When AlInAs$_2$(112) [P$\bar{4}$m2] [zincblende (110)] deposited on Cu$_3$TaSe$_4$(110) [P$\bar{4}$3m] is calculated with r2SCAN+rVV10, the work of separation is 0.805 J/m², the shortest distance across is 2.30 Å and the interface dipole is 0.390 eV.

We ran r2SCAN+rVV10 on CoSn(10$\bar{1}$0) [P6/mmm] deposited on AlP(110) [F$\bar{4}$3m] (remark: this method failed a lab check: work of separation) and found that its work of separation is 1.69 J/m².

When C(100) [Fd$\bar{3}$m] deposited on MgTe$_2$(100) [Pa$\bar{3}$] is calculated with r2SCAN+rVV10, the work of separation is 0.971 J/m², the shortest distance across is 2.23 Å and the interface dipole is 0.254 eV.

When NbN(100) [Fm$\bar{3}$m] deposited on Te(10$\bar{1}$0) [P3$_1$21] is calculated with r2SCAN+rVV10 (remark: this method failed a lab check: work of separation), the work of separation is 1.52 J/m².

We ran r2SCAN+rVV10 with HSE06 band edges on a LiTaO$_3$(11$\bar{2}$0) [R3c]/IrF$_3$(11$\bar{2}$0) [R$\bar{3}$c] heterostructure and found that its valence offset (film less substrate) is -2.21 eV and its conduction offset (film less substrate) is -0.192 eV.

We ran r2SCAN+rVV10 on Na$_3$OCl(100) [Pm$\bar{3}$m] deposited on Ge(100) [Fd$\bar{3}$m] and found that its work of separation is 1.28 J/m², its shortest distance across is 1.87 Å and its interface dipole is -2.07 eV.

We ran r2SCAN meta-GGA on Al$_2$Er$_6$Ge$_7$ in C2/m and found that its formation energy is -0.8 eV/atom.

We ran r2SCAN+rVV10 with HSE06 band edges on P63/mmc La(0001) on I-42d ZnGeP2(110) (remark: this method failed a lab check: a barrier's change between two metals on one substrate) and found that its electron barrier is 0.651 eV and its hole barrier is 1.22 eV.

We ran r2SCAN+rVV10 with HSE06 band edges on a Ge$_2$Sb$_2$Te$_5$(0001) [P$\bar{3}$m1]/CaZnF$_4$(001) [I4$_1$/a] heterostructure and found that its valence offset (film less substrate) is 5.54 eV and its conduction offset (film less substrate) is -1.95 eV.

When BaTe(100) [Fm$\bar{3}$m] deposited on LiAlSi(110) [F$\bar{4}$3m] is calculated with r2SCAN+rVV10, the work of separation is 0.435 J/m², the shortest distance across is 2.77 Å and the interface dipole is -0.836 eV.

When a vertical Mo$_x$W$_{1-x}$Te$_2$ (x = 0.5)/SnSe$_2$ heterostructure of monolayers is calculated with r2SCAN+rVV10 with HSE06 band edges (remark: unreliable, as it has next to no gap), the electron barrier from the lower sheet into the upper is 1.08 eV.

When a TbAsO$_4$(110) [I4$_1$/amd]/Ba$_2$BiSbO$_6$(10$\bar{1}$1) [R$\bar{3}$] heterostructure is calculated with r2SCAN+rVV10 with HSE06 band edges (remark: 4f levels left out), the valence offset (film less substrate) is -2.71 eV and the conduction offset (film less substrate) is 0.592 eV.

We ran r2SCAN+rVV10 on Pm-3m Ti3InN(100) on F-43m SiC(110) and found that its shortest distance across is 1.85 Å and its interface dipole is -1.36 eV.

When P4/nmm Bi2OS2(001) on Fd-3m Ge(110), fit 2 is calculated with r2SCAN+rVV10 with HSE06 band edges, the valence offset (film less substrate) is -1.27 eV and the conduction offset (film less substrate) is -1.01 eV.

When ZnAs$_2$(010) [P2$_1$/c] deposited on MgO$_2$H$_2$(0001) [P$\bar{3}$m1] is calculated with r2SCAN+rVV10, the work of separation is 0.152 J/m², the shortest distance across is 2.59 Å and the interface dipole is 0.189 eV.

When PaAs$_2$(001) [P4/nmm] on top of Ag$_2$SiS$_3$(001) [P2$_1$/c] is calculated with r2SCAN+rVV10 with HSE06 band edges (remark: this method failed a lab check: a barrier's change between two metals on one substrate), the electron barrier is 0.835 eV and the hole barrier is 1.67 eV.

When Tc$_2$LaGe$_2$ in I4/mmm is calculated with r2SCAN meta-GGA, the mass that the first step takes up as Mg is 5.7 %.

When Mg0.25Zn0.75O/ZnO on Cd0.1875Zn0.8125O(0001) is calculated with HSE06 + spin-orbit coupling (remark: this method failed a lab check: barrier for holes), the hole barrier from the first layer into the second is -0.205 eV.

We ran r2SCAN+rVV10 with HSE06 band edges on a CaS(100) [Fm$\bar{3}$m]/SrSnO$_3$(010) [Pnma] heterostructure and found that its valence offset (film less substrate) is 1.76 eV and its conduction offset (film less substrate) is 1.58 eV.

We ran r2SCAN with HSE06 band edges on the a-SiO$_2$/Ti$_3$Cd interface (remark: a learned potential made the glass; doubtful) and found that its hole barrier is 5.45 eV.

We ran r2SCAN meta-GGA on orthorhombic zinc germanium nitride in Pna2$_1$ and found that its volume is 11 Å³/atom. When it is measured, the volume is 11.40 Å³/atom (diffraction).

We ran r2SCAN+rVV10 with HSE06 band edges on the ML WS$_2$/HfTe$_2$ interface (remark: this method failed a lab check: a barrier's change between two contacts, against spectra) and found that its electron barrier is 1.05 eV and its hole barrier is 1.02 eV.

When Pt(001) on BaO(001) (rock salt structure) is calculated with r2SCAN+rVV10 (remark: this method failed a lab check: a work of adhesion's change between two substrates), the work of separation is 1.53 J/m², the work of adhesion (at most twice the metal's surface energy) is 1.53 J/m² and the contact angle is 113 degrees.

When F-43m InAs(110) on Fm-3m SrO(100) is calculated with r2SCAN+rVV10, the work of separation is 0.478 J/m², the shortest distance across is 2.15 Å and the interface dipole is 1.66 eV.